DFT results

formula & space group & case & theory & remark & result & measured \\
\hline
ScBiAl2O6 & P-3m1 & - & PBE & - & harmonic average of the effective mass of holes over crystal directions 1.256 mₑ & - \\
MgAg & Cmcm & - & r2SCAN & - & formation enthalpy -0.2 eV per atom & MgAg (B2, Pm-3m): formation enthalpy = -37.6 kJ/mol, or -0.195 eV/atom \\
Li$_4$AsH & I4$_1$/a & -2.25% uniaxial strain along [001] & PBEsol & - & average Poisson strain 0.696 % & - \\
ThOs$_2$Si$_2$ & I4/mmm & +3% uniaxial strain along [001] & r2SCAN & - & lattice parameter a 4.193 Å; unit-cell edge length c 10.05 Å; calculated density 12.57 g/cm³; mean nearest-neighbour distance 2.573 Å; shortest Th nearest-neighbour distance 3.253 Å; d$_{max}$ from Th to its first coordination shell 3.687 Å & unstrained ThOs2Si2 (I4/mmm): a = 4.19 Å \\
SnSSe & - & 2D form & PBE & doubtful & ionisation energy 6.0 eV & - \\
ordered Sc$_{0.75}$In$_{0.25}$N & Cmmm & +2% uniaxial strain along [001], other dimensions held & PBE & - & calculated lowest direct bandgap 0.758 eV & - \\
CuRh$_2$P$_2$I$_2$ & F$\bar{4}$3m & - & MACE-MPA-0 (machine-learned potential) & - & Voigt–Reuss–Hill shear modulus 8.69 GPa; VRH-averaged elastic modulus E 24.65 GPa; C$_{11}$ 61.96 GPa; C$_{12}$ 44.87 GPa; C$_{44}$ 8.78 GPa & - \\
InGa$_5$N$_6$ & R3 & - & HSE06@PBE & - & calculated lowest direct bandgap 2.335 eV & - \\
C11b NbSi$_2$ & I4/mmm & - & vdW-DF & - & formation enthalpy -0.2 eV per atom & NbSi2 (P6222): formation enthalpy = -32.1 kcal/mol, or -0.464 eV/atom (298 K) \\
KSrZrNbO$_6$ & P4/nmm & - & HSE06@PBE & - & calculated band-gap energy 3.0 eV & - \\
TaO$_2$ & I4$_1$/amd & on the lattice of TiO2 & r2SCAN & - & near-Fermi-level density of states (DOS, window half-width ≈ 0.2 eV) 0.197 states/eV per atom & - \\
ordered Mg$_{0.25}$Zn$_{0.75}$O & P3m1 & +1% biaxial strain in the (11-20) plane & PBEsol & - & lattice strain Δd/d$_0$ of the (11$\bar{2}$0) planes -1.069 % & - \\
K$_2$TaBiO$_6$ & P4/mmm & at 4 GPa & vdW-DF-cx & - & calculated band-gap energy 0.0 eV & - \\
Sn$_4$As$_3$ & R$\bar{3}$m & - & PBE & - & mean atomic volume 27 Å³/atom & volume = 24.76 Å³/atom (diffraction) \\
NaCl-type ScS & - & - & LDA & without LO-TO splitting & highest phonon wavenumber at q = 0 (without LO–TO splitting) 342 cm-1 & - \\
hexagonal diamond Si & P6$_3$/mmc & +1% uniaxial strain along [1-100] & PET-OMat-S (machine-learned potential) & without LO-TO splitting & highest phonon wavenumber at q = 0 (without LO–TO splitting) 504 cm-1 & unstrained Si (4-layer polytype, P63/mmc): highest zone-centre phonon = 516 cm⁻¹ (powder, Raman at room temperature) \\
Ta2W3N5 & P-6m2 & +0.8% biaxial strain in the (0001) plane & PET-OMAD-S (machine-learned potential) & - & mean atomic volume 10 Å³/atom & - \\
EuSmCo$_{10}$ & Pmmm & - & PBE+U & - & mean atomic volume 14 Å³/atom & - \\
Ni$_3$Cu$_5$ & P2/m & +0.75% biaxial strain in the (010) plane & PBE & - & lattice parameter a 4.425 Å; lattice parameter b 2.513 Å; unit-cell edge length c 8.469 Å; calculated density 8.841 g/cm³; mean nearest-neighbour distance 2.513 Å; shortest Ni nearest-neighbour distance 2.513 Å & - \\
baddeleyite (ZrO$_2$) & - & -0.75% uniaxial strain along [010] & PET-MAD-S 1.6 (machine-learned potential) & - & mean atomic volume 12 Å³/atom & unstrained ZrO2 (P21/c): volume = 11.73 Å³/atom (298 K, diffraction) \\
ordered PtS$_{0.75}$Se$_{1.25}$ & P3m1 & P3m1 order with 38% unlike pairs & rev-vdW-DF2 & - & near-Fermi-level density of states (DOS, window half-width ≈ 0.4 eV) 0.271 states/eV per atom; ΔE relative to the P3m1 ordered structure (25% unlike pairs) 0.836 meV/atom & - \\
MgCd2ZnO4 & P3m1 & +1.2% biaxial strain in the (10-10) plane & PBEsol & doubtful: the gap is so narrow that the bands may be crossed or inverted & calculated lowest direct bandgap 0.058 eV & - \\
TiTaRuCu & P4mm & - & PBE & - & basal-plane resistivity scaling figure of merit (ρ$_{0λ}$) 16.68 10⁻¹⁶ Ω m²; ρλ along the c-axis 33.28 10⁻¹⁶ Ω m² & - \\
AgNiGe$_2$O$_6$ & C2/c & - & PBE+U & - & maximum spin magnetic moment on a single atom 1.800 Bohr magnetons & - \\